Computed values

## AgCuSn8 (C222)
MACE-MPA-0 (machine-learned potential) results
remark: without LO-TO splitting
top zone-centre optical mode: 132 1/cm

## ordered Mg0.5Zn0.5O (P-4m2), (001) plane strained biaxially by +1%, remaining dimensions unchanged
WC results
calculated min. direct gap: 1.816 eV
observed: Mg0.5Zn0.5O (alloy, P63mc): band gap 4.5 eV (film)

## TaSn4S10 (P-3m1), -0.8% [1-100] uniaxial strain
r2SCAN results
calculated band-gap energy: 0.00 eV

## CuSnO2, atomically thin sheet, +0.8% equibiaxial in-plane strain
PBEsol results
density of states within about 0.2 eV of the Fermi energy: 0.273 states/eV per atom
E_strain: 1.361 meV per atom
average in-plane stress σ2D (+ tensile, − compressive): 0.909 N/m

## Ag5AuSn2 (Pmm2)
PBE results
atomic volume: 19.4 Å3/atom

## InGaSeTe (Fmmm)
RPBE results
E_f: -0.39 eV/atom

## hexagonal lanthanum oxysulfide, +6.75% shear deformation between [11-20] and [1-100]
PBE results
E_strain: 12.43 meV per atom
shear stress component: 2.950 GPa

## Pb3Si2C3 (Amm2)
PBE results
density of states within about 0.2 eV of the Fermi energy: 0.419 states/eV per atom

## MgGa2S2Se2 (C2)
PBE results
conduction-band effective mass: 0.21 m₀

## cubic perovskite lanthanum aluminate, +0.75% shear deformation between [110] and [001]
PBE0@PBE results
calculated band-gap energy: 5.78 eV
observed: unstrained LaAlO3 (perovskite): band gap 5.6 eV (d-state bandgap)

## PtAl (R-3m)
LDA results
E_f: -0.79 eV/atom
observed: PtAl (P213): formation enthalpy -47.95 kcal/mol, or -1.04 eV/atom (298 K)

## wurtzite aluminum antimonide, (0001) plane strained biaxially by +2.4%, remaining dimensions unchanged
PBE results
calculated band-gap energy: 0.67 eV
observed: unstrained AlSb (F-43m): band gap 1.63 eV (300 K, bulk)

## MnGa4 (Im-3m), (001) biaxial strain, ε = +2.4%
PET-OMat-S (machine-learned potential) results
E_strain: 9.554 meV per atom
average of the two in-plane principal stresses (tension taken as positive): 3.471 GPa

## Pd3Bi2Se2 (C2/m)
PBEsol results
calculated band-gap energy: 0.00 eV
observed: band gap 0 eV (a metal, no gap)

## LaRh2InBi (I4mm)
PBE results
atomic volume: 24.0 Å3/atom

## calcium cyanamide (R-3m)
MACE-MPA-0 (machine-learned potential) results
atomic volume: 15.1 Å3/atom
observed: volume 14.54 Å³/atom (diffraction)

## LiAlPCl (R3m), on the lattice of LiAlPBr
PBEsol+SOC results
density of states within about 0.2 eV of the Fermi energy: 0.418 states/eV per atom
mean Fermi velocity ⟨vF⟩: 2.204 10⁵ m/s

## zinc blende gallium phosphide (F-43m)
PBEsol results
calculated band-gap energy: 1.50 eV
observed: band gap 2.3 eV (zincblende, 300 K)

## wurtzite gallium nitride (P6_3mc)
r2SCAN results
atomic volume: 11.4 Å3/atom
observed: volume 11.52 Å³/atom (diffraction)

## P3Sb (Pm)
PBEsol results
lowest Γ-point phonon frequency excluding acoustic modes (imaginary reported as negative): 94.69 1/cm

## RuTaO4 (Cmmm), external pressure of 5 GPa
r2SCAN results
net magnetization: 0.17 Bohr magnetons per atom

## zinc blende Si0.5Ge0.5
GFN1-xTB (tight binding) results
atomic volume: 23.1 Å3/atom

## Lu4Y2O9 (R3)
HSE06 results
calculated min. direct gap: 5.833 eV

## ordered AlP0.4As0.6 (R3m), (0001) biaxial strain, ε = -0.5%
PBE+D3(BJ) results
atomic volume: 21.7 Å3/atom

## ordered Sn0.125Si0.875 (R3), external pressure of 3 GPa
GFN1-xTB (tight binding) results
lowest Γ-point phonon frequency excluding acoustic modes (imaginary reported as negative): 60.30 1/cm

## CoFe (P-6m2), -1% biaxial strain in the (0001) plane
WC results
density of states within about 0.2 eV of the Fermi energy: 1.599 states/eV per atom
mean Fermi velocity ⟨vF⟩: 2.290 10⁵ m/s
degree of spin polarisation around EF: -42.22 %
largest local magnetic moment (spin contribution): 2.203 μB
observed: unstrained Fe0.5Co0.5 (B2, Pm-3m): ordered moment 3 μB (for Fe, ordered alloy, approximate value, polarised neutron diffraction)

## rock salt sodium fluoride (Fm-3m), external pressure of 6 GPa
r2SCAN results
m.p.: 1789 K
observed: NaF (rock-salt, Fm-3m) at ambient pressure: melting point 993 °C

## ordered Sb2S1.5Se1.5, atomically thin sheet
HSE06 results
calculated band-gap energy: 1.61 eV

## stannite-type Cu2CdSnTe4, external pressure of 1 GPa
PBEsol results
atomic volume: 29.0 Å3/atom

## rutile (titanium dioxide), (001) biaxial strain, ε = +1%
r2SCAN+D3(BJ) results
calculated min. direct gap: 2.236 eV
observed: unstrained TiO2 (rutile, P42/mnm): smallest direct gap 3.2 eV

## Pb2BiTaO6 (P4/mmm), on the lattice of Ba2BiTaO6
r2SCAN results
density of states within about 0.2 eV of the Fermi energy: 0.165 states/eV per atom

## ScVBr6 (P-31m)
PBE+D3(BJ) results
mass per unit volume: 4.096 g/cm³
average nearest-neighbor distance: 2.553 Å
unit-cell parameter a: 6.535 Å
unit-cell edge length c: 6.307 Å
average distance from the Br site to its 2 nearest neighbors: 2.590 Å